DFT results

IrSbTe [Pca21], (100) surface, 6.4 Å film by PBEsol → γ$_{surf}$ 1.09 J/m²
alpha-vanadium pentoxide [Pmmn, orthorhombic] by PBE → computed bandgap 1.74 eV; vs measured: band gap = 2.06 eV (powder, diffuse reflectance)
sinoite (disilicon dinitride oxide), (010)-oriented surface, film thickness 5.5 Å by PET-OMat-S+D3(BJ) (machine-learned potential) → γ$_{surf}$ 2.30 J/m²
Ni$_2$FeMn [Pmmm, orthorhombic] by MEAM (force field) → Hill-averaged shear modulus G$_H$ 69.28 GPa, E$_{VRH}$ 183.4 GPa, Poisson's ratio ν$_H$ in the Hill approximation 0.324, polycrystalline longitudinal elastic wave velocity v$_l$ 5.706 km/s, S-wave velocity of the polycrystalline material 2.913 km/s, Θ$_D$ (elastic) 429.2 K
wurtzite CdS [P63mc], neutral Cd vacancy, 36-atom cell by PBEsol → mean radial shift ⟨Δr⟩ of the defect's first neighbours (negative if inward) -0.117 angstrom, greatest distance moved by any host atom 0.126 angstrom
Cu$_7$InO$_4$ [C2/m, monoclinic], neutral Cu monovacancy (V$_\text{Cu}$) (site 4 of 4), 24-atom cell, chemical potentials of the pure elements by PBEsol → formation energy 0.39 eV
GaZnMg$_{14}$ [Amm2, orthorhombic], substitutional Au on the Mg site (Au$_\text{Mg}$) (site 7 of 7), 1 out of 28 by PBE → density of states within about 0.4 eV of the Fermi energy 0.390 states/eV per atom
Ti$_4$CN$_3$ [Pmmm, orthorhombic], substitutional Cl on the N site (Cl$_\text{N}$) (site 2 of 2), with 16.7% chlorine by PW91 → density of states within about 0.4 eV of the Fermi energy 0.420 states/eV per atom